Computed values

| Compound | Symmetry | Method | Volume [Å³ per atom] | lab value |
|---|---|---|---|---|
| β-FeB | Pnma | SevenNet-0 (machine-learned potential) | 8.0 | volume = 8.23 Å³/atom (300 K, diffraction) |